Computed values

GFN1-xTB (tight binding) predicts that Ga7AlP8 (space group P-4m2) (+1.2% biaxial strain in the (001) plane) has a volume per atom of 22.6 A^3/atom.
SevenNet-l3i5 (machine-learned potential) gives NiAs-type manganese telluride (remark: doubtful: it relaxed to a cell whose proportions differ from the given one's by over 8%) a volume per atom of 22.8 A^3/atom. As measured, it has a volume of 25.08 Å³/atom (diffraction).